Calculated properties

We ran DFT-r2SCAN on Ba4TeSeH4 in Cmmm and found that its mean electronic dielectric constant ε∞ is 4.903 and its directionally averaged long-wavelength refractive index is 2.214.
When GdCuO₂ in P6₃/mmc, #194 (under 4.5 GPa) is calculated with BLYP+U, the magnetic moment per atom is 1.75 Bohr magnetons per atom.
When ordered Mg₀.₄Cd₀.₂Zn₀.₄Se in R3m, #160 is calculated with DFT-PBEsol, the orientationally averaged effective hole mass (harmonic average) is 0.393 m_e, the Hill shear modulus is 18.15 GPa, the modulus of elasticity (Hill average) is 48.93 GPa, the single-crystal elastic constant C11 is 79.75 GPa and the single-crystal elastic constant C12 is 42.75 GPa.
When TiMoZnAl in Pmmm, #47 is calculated with DFT-r2SCAN, the bulk resistivity at room temperature is 18.8 uOhm cm.
When Ga₅N₂P₃ in R3m, #160 is calculated with PET-MAD-S 1.6+D3(BJ) (machine-learned potential), the heat of formation is -0.36 eV/atom.
We ran DFT-PBEsol on CaMg₂Sb₂ in C2/m, #12 and found that its orientationally averaged effective hole mass (harmonic average) is 0.205 m_e, its Hill shear modulus is 27.46 GPa, its modulus of elasticity (Hill average) is 67.84 GPa, its Poisson's ratio (Hill) is 0.235, its polycrystalline longitudinal elastic wave velocity vl is 4.476 km/s and its transverse elastic wave velocity in the polycrystal is 2.633 km/s. As measured, CaMg2Sb2 (P-3m1) has a longitudinal speed of sound of 4.33 km/s (polycrystal) and a transverse speed of sound of 2.716 km/s (polycrystal).
We ran SevenNet-0 (machine-learned potential) on Nb4ZnC2S in P-6m2 and found that its Hill shear modulus is 49.55 GPa, its modulus of elasticity (Hill average) is 133.3 GPa, its single-crystal elastic constant C11 is 197.5 GPa, its single-crystal elastic constant C12 is 86.76 GPa, its single-crystal elastic constant C13 is 128.0 GPa and its single-crystal elastic constant C33 is 233.1 GPa.
When Mg2ZnCd2O5 in Imm2 is calculated with HISS, the computed energy gap is 3.06 eV.
We ran r2SCAN+rVV10 on CsTlIn₂Cl₄ in P2/m, #10 and found that its computed energy gap is 2.32 eV.
When ZrV₄W in F-43m, #216 (cell parameters taken from TiV₄W) is calculated with DFT-r2SCAN, the bulk resistivity at room temperature is 113.3 uOhm cm.
When Hf3Te2 in I4/mmm is calculated with r2SCAN+D3(BJ), the lowest optical-branch frequency at the BZ center (negative for an imaginary mode) is 59.91 cm-1.
We ran DFT-PBEsol on Ta₃TiC₂Sn₂ in P3m1, #156 and found that its volume per atom is 15.2 Å³ per atom.
When D022 VPt₃ (+1.5% uniaxial deformation along [110], cell otherwise fixed) is calculated with PET-OMat-S (machine-learned potential), the strain-induced change in total energy is 3.976 meV per atom and the σ (uniaxial, tension positive) is 5.503 GPa.
When ordered CaBr₀.₅Cl₃.₅ in P1, #1 is calculated with DFT-HSE06, the computed energy gap is 3.52 eV.
When Sr₂SF₂ in I4/mmm, #139 is calculated with M05-2X, the computed energy gap is 7.12 eV.
We ran DFT-HSE06 on Ag₃In₂GaS₆ in C2/m, #12 and found that its computed energy gap is 1.93 eV.
When ordered AlAs₀.₅Sb₀.₅ in Pmm2, #25 is calculated with DFT-PBEsol, the orientationally averaged effective hole mass (harmonic average) is 0.287 m_e, the Hill shear modulus is 33.25 GPa, the modulus of elasticity (Hill average) is 84.48 GPa, the Poisson's ratio (Hill) is 0.271 and the empirically estimated Vickers hardness is 5.020 GPa.
When FrAgF5 in C2/m is calculated with SOGGA11 (remark: doubtful: it relaxed to a cell whose proportions differ from the given one's by over 8%), the N(E) within ~0.2 eV of EF is 0.124 states/eV per atom.
When Hg3Se2Cl2 in I213 is calculated with HISS+SOC, the computed energy gap is 3.35 eV. Experiment gives it a band gap of 3.2 eV (diffuse reflectance).
When In2B2N3As in Pmm2 is calculated with DFT-PBEsol, the lowest optical-branch frequency at the BZ center (negative for an imaginary mode) is -186.2 cm-1.
We ran DFT-r2SCAN on Sr₂OTe in P4/nmm, #129 and found that its unit-cell edge length a is 4.790 angstrom, its c is 9.544 angstrom, its ρ is 4.835 g/cm³ and its mean nearest-neighbor separation is 2.662 angstrom.
We ran DFT-PBEsol on Ag2GaBO4 in I-4 (remark: without LO-TO splitting) and found that its ω_max(Γ) is 856 cm-1.
When BaCa₃Pd in I4mm, #107 is calculated with DFT-PBEsol, the bulk modulus K is 19 GPa.
We ran DD-r2SCANH on sinoite (disilicon dinitride oxide) and found that its computed energy gap is 8.15 eV.